Within DFT (LDA), a sheet of HfZrSe4 [C2/m] (1 layer) is found to have an ionization energy of 5.69 eV.

Within MEAM (force field), Co6Pd [C2/m] is found to have a lowest optical phonon at the zone centre (negative if imaginary) of 114.4 cm⁻¹.

Within DFT-PBE, LaIn3 [Pm-3m] is found to have a density of states within about 0.2 eV of the Fermi level of 0.528 states/eV per atom.

Neutral interstitial silicon in orthorhombic platinum silicide (simulation box of 32 atoms) was studied in DFT-PBE, where its density of states within about 0.4 eV of the Fermi level equals 0.313 states/eV per atom.

A nanosheet of InGa5Se4S2 was studied in HSE06@PBE, where its computed band gap equals 2.83 eV.

Within EAM (force field), a (110)-oriented surface of B2 W0.5Mo0.5 (17.8 Å thick film) is found to have a surface energy of 2.39 J/m².

A neutral sulfur-site vacancy (next to 2 Mo and 1 Re) in a sheet of MoReS4 (simulation box of 36 atoms) was studied in DFT-PBE, where its density of states within about 0.4 eV of the Fermi level equals 0.319 states/eV per atom.

A nanosheet of Cu2WS2Se2 [Fmm2] (1 ML) was studied in PBE+D3(BJ), where its mean distance to the nearest neighbour equals 2.299 Å, its height between the outermost atoms equals 2.741 Å, its lattice constant a equals 7.595 Å and its lattice constant b equals 7.862 Å.

Within rev-vdW-DF2, a nanosheet of beta-vanadium(V) oxide [P21/m] (2 ML) (remark: doubtful) is found to have a hole mass (harmonic mean over directions) of 3.480 m_e.

La2CeIr9 [R3m] was studied in PET-OMat-S (machine-learned potential), where its highest zone-centre vibration of the computed cell equals 214.6 cm⁻¹ and its energy of mixing from LaIr3 and CeIr3 in the R-3m structure equals 4.045 meV/atom.

An arsenic substitutional on silicon (site 2 of 3) in ordered Ge0.7Si0.3 [Cm] (1 in every 9 substituted) was studied in DFT-PBEsol (remark: doubtful: it includes the strain energy of another functional's geometry), where its substitution energy equals 0.55 eV.

Within DFT (LDA), Ga3Nb3N8 [P-6] is found to have an electron effective mass of 0.87 electron masses.

Pt2Se3Te [P3m1] was studied in DFT (LDA), where its density of states within about 0.2 eV of the Fermi level equals 0.314 states/eV per atom.

Within MACE-MPA-0 (machine-learned potential), a (101)-oriented surface of ZrGeSb [P4/nmm] (13.8 Å thick film) is found to have a surface energy of 1.05 J/m².

Within DFT-r2SCAN, zinc-blende BeS [F-43m] is found to have a mean electronic relative permittivity of 4.940, a long-wavelength refractive index (mean over directions) of 2.223 and a birefringence (extraordinary less ordinary index) of 0.000.

ScVSi2 [Pmn21] was studied in PET-MAD-S 1.6+D3(BJ) (machine-learned potential), where its volume equals 14.9 Å³ per atom.

Within PET-OMAD-S+D3(BJ) (machine-learned potential), Y3Sc2InN6 [Cm] is found to have a formation energy of -1.69 eV per atom.

Within DFT-PBE, a neutral Al interstitial in LiAlO2 [P41212] (32-atom cell, from the pure elements) (remark: doubtful: it includes the strain energy of another functional's geometry) is found to have a formation energy of 5.77 eV.

Within PBE+D4, the (11-20) surface of In2GaAs2Sb [P3m1] (8.6 Å film) (remark: doubtful: it includes the strain energy of another functional's geometry) is found to have a surface energy of 0.54 J/m².

Within DFT (LDA), PbGeCSi [P3m1] is found to have a density of states within about 0.4 eV of the Fermi level of 0.101 states/eV per atom.

ilmenite-type lithium tantalate was studied in vdW-DF2, where its elastic constant C44 equals 10.26 GPa, its Poisson's ratio (Hill average) equals 0.345, its longitudinal speed of sound in a polycrystal equals 4.275 km/s, its transverse speed of sound in a polycrystal equals 2.079 km/s and its elastic Debye temperature equals 303.9 K. Experiment gives LiTaO3 (R3c) a longitudinal speed of sound of 6.19 km/s and a Debye temperature of 504 K (from elastic constants, tantalum-rich crystal). Experiment gives LiTaO3 (trigonal, R3c) a Poisson's ratio of 0.207 (298 K, Hill average of single-crystal elastic constants) and a transverse speed of sound of 3.514 km/s (298 K, Hill average of measured adiabatic single-crystal elastic constants).

K2PbO3 (potassium plumbate) [Cmcm] was studied in MS2 (remark: doubtful: it includes the strain energy of another functional's geometry), where its formation energy equals -1.34 eV per atom.

Within DFT-PBE, a (110)-oriented surface of zinc-blende Sn0.5Ge0.5 (8.6 Å film with H-terminated surfaces) is found to have an electron affinity of 3.53 eV.

Within DFT-PBEsol, Cs2SiCl5F [I4mm] is found to have a computed band gap of 3.69 eV.

Within MACE-MPA-0+D3(BJ) (machine-learned potential), β-GaS [P63/mmc] is found to have a volume of 22.1 Å³ per atom. Experiment gives it a volume of 21.57 Å³/atom (diffraction).

A (100)-oriented surface of ordered Ta0.5Nb0.5As0.5P0.5 [Imm2] (8.3 Å thick film) was studied in DFT (LDA), where its density of states within about 0.2 eV of the Fermi level equals 0.669 states/eV per atom.

SnSSe [P3m1] was studied in DFT (LDA), where its volume equals 23.2 Å³ per atom.

A (110)-oriented surface of V2CrFe [P4/mmm] (4.0 Å thick film) was studied in DFT-PBEsol (remark: doubtful), where its work function equals 4.65 eV.

Within PW91, InGaAl4As4Sb2 [Cm] (remark: doubtful: it includes the strain energy of another functional's geometry) is found to have an energy of mixing from GaAl2As2Sb and InAl2As2Sb in the Imm2 structure of 3.779 meV/atom.

Within DFT (LDA), a neutral titanium-site vacancy in TiSSe [P3m1] (simulation box of 27 atoms) is found to have a density of states within about 0.4 eV of the Fermi level of 0.348 states/eV per atom.

A bismuth substitutional on germanium in beta-germanium nitride [P63/m] (1 in every 12 substituted) was studied in vdW-DF-cx (remark: doubtful: it includes the strain energy of another functional's geometry), where its substitution energy equals 4.42 eV.

A nanosheet of ordered W0.5Mo0.5SeTe [Cm] (2 ML) was studied in DFT (LDA), where its computed band gap equals 1.01 eV.